Formula	Symmetry	Functional	Mean atomic volume [Å3/atom]	experimental value
Hf₂ZrTaN₄	P2/m	r²SCAN	11	-
Pt2CuIn4	R-3m	r²SCAN	21	-
Bi₂AlS₄Cl	C2/m	r²SCAN+rVV10	22	-
BaAu₄Al₄	I4/m	r²SCAN	21	-
YAuGa₄	Cmcm	r²SCAN	19	-
Rb₃NbBr₆	P2₁/c	r²SCAN+rVV10	36	-
Dy₂Al₃Si₂	C2/m	r²SCAN	19	volume = 18.78 Å³/atom (diffraction)
ScRhSi₂	Pnma	r²SCAN	15	volume = 15.06 Å³/atom (diffraction)
La₂Mg₃Ni₂In	Cm	r²SCAN	22	-
C₁₉H₁₃BrO₂	P2₁	r²SCAN+rVV10	10	-
ZrHTeBr	R3m	r²SCAN+rVV10	21	-
MgCuP	P-62m	r²SCAN	15	-
NaTl₃Mo₂O₈	P-3m1	r²SCAN	18	-
La₂Zn₄InSi₃	P-4m2	r²SCAN	20	-
PbP₆N₁₂H₄	Fmm2	r²SCAN	11	-
NbO₂Br	Pnma	r²SCAN+rVV10	17	-
LaSeF	P-6m2	r²SCAN	21	-
CaLaN₄	C2	r²SCAN	14	-
ordered Cs₁.₅Na₀.₅ZnCl₄	P-3m1	r²SCAN+rVV10	30	-
WFe₂Ni	I-4m2	r²SCAN	12	-
SrLaCuSeS2	Cmcm	r²SCAN+rVV10	25	-
RbPbSbO₄	P2₁/m	r²SCAN	22	-
Li₅SbSe₄	Immm	r²SCAN	21	-
HfTi₂Ni₄Sb₄	I-42m	r²SCAN	19	-
Y₂Fe₅Si₄	Fmmm	r²SCAN	15	-
Ba₃H₂As₄O₁₄	C2/c	r²SCAN	15	-
RbSH	P2₁/m	r²SCAN+rVV10	26	-
KFePdF6	P312	r²SCAN+U	16	-
Sr2Rh4Bi3Sb	P-4m2	r²SCAN	24	-
Sr₃Ni₂Ge₃	Cmcm	r²SCAN	23	-
TaMnSi	Pnma	r²SCAN	14	-
MnAu2F8	P21/c	r²SCAN+U	15	-